Simulation summary

Task: estimate the HSEsol result for Nb2MoVO8 [Cmm2] (remark: not the ground state).
Answer: magnetic moment 0.25 μB/atom

Q: What does PBE give for FeCo7 [#35]?
A: The magnetic moment is 1.73 μB/atom.

Q: What does PBEsol give for NaFeO2 (sodium ferrite) [#12]?
A: The magnetic moment is 0.00 μB/atom.
Measurements on NaFeO2 (R-3m) find a saturation moment per atom of 1.25 μB (in a saturating field, pulsed-field magnetization to 25 T).

Task: estimate the LDA result for FePO4 (ferric phosphate) [#63] (moments aligned ferromagnetically).
Answer: magnetic moment 0.73 μB/atom